First-principles data

According to DFT (r2SCAN), Ni3TeO6 in R3 has a cohesive energy of 4.50 eV per atom.

According to vdW-DF-cx, alpha-SnSe in Pnma has a calculated least direct gap of 0.54 eV. Experimentally, it has a smallest direct gap of 1.07 eV (orthorhombic (GeS-type, Pnma), single crystal, 20 K, photoreflectance).

At the DFT (PBE) level, CsMnBr3 in P63/mmc (remark: in its own antiferromagnetic order) shows a net magnetic moment of 0.00 μB/atom.

At the r2SCAN+rVV10 level, ThSi2 in P6/mmm shows a formation energy of -0.65 eV/atom. As measured, it has a formation enthalpy of -174.1 kJ/mol (hexagonal, 298 K).

According to MS2, Na2Mg(CO3)2 in R-3 has a formation energy of -1.91 eV/atom.

According to hybrid DFT (HSE06), La2ZrS5 in Pnma (on the r2SCAN structure) has a calculated band gap of 1.87 eV.

According to r2SCANh, argutite (GeO2) has an isotropic shear modulus of 156 GPa, an isotropic Young's modulus of 392 GPa, an isotropic Poisson's ratio of 0.254, an elastic constant C11 of 348 GPa, an elastic constant C12 of 195 GPa and an elastic constant C13 of 188 GPa. Measurements on it find a shear modulus of 150.8 GPa (rutile structure, 298 K, isotropic average), a Young's modulus of 378 GPa (tetragonal, isotropic average), a Poisson's ratio of 0.26 (tetragonal), a C11 of 337.2 GPa (single crystal, ultrasonics), a C12 of 188.2 GPa (rutile structure, 298 K) and a C13 of 187.4 GPa (single crystal, ultrasonics).

According to BLYP, C14 NbMn2 has a lattice constant a of 4.873 Å and a lattice constant c of 8.030 Å. Measurements on NbMn2 (P63/mmc) find a = 4.87, c = 7.96 Å (MgZn2 type (C14)).

According to DFT (PBE), USi3 in Pm-3m has a net magnetic moment of 0.00 μB/atom.

At the optB88-vdW level, Si-I shows a calculated least direct gap of 2.64 eV. When Si (Fd-3m) is measured, the smallest direct gap is 3.4 eV (298 K, at Γ).

According to DFT (PBEsol), Ti2CS in P63/mmc has a lattice constant a of 3.166 Å and a lattice constant c of 11.143 Å. In experiments on it, a = 3.21, c = 11.2 Å (hexagonal).

At the BLYP level, γ'-MoC in P63/mmc shows a formation energy of 0.17 eV/atom. Experiment gives MoC (phase not stated) a formation enthalpy of -8.368 kJ/mol (298 K).

At the MS2 level, ErSi in Cmcm shows a volume of 20.4 Å³/atom. Experimentally, it has a volume of 20.52 Å³/atom (diffraction).

According to PBE+D3, WTe2 in Pmn21 (remark: the same as without the splitting, since it is a metal in PBE+D3) has a highest phonon at Γ with LO-TO splitting of 234 cm⁻¹.

At the DFT (PBE) level, rock-salt NbC in Fm-3m shows an elastic constant C33 of 662 GPa, an elastic constant C44 of 170 GPa and an elastic constant C66 of 170 GPa. As measured, it has a C44 of 150 GPa (rock salt, single crystal).

At the DFT (PBEsol) level, Na2Ta4O11 in R-3c shows a lattice constant a of 6.200 Å and a lattice constant c of 36.762 Å. Measurements on it find a = 6.198 Å (natrotantite).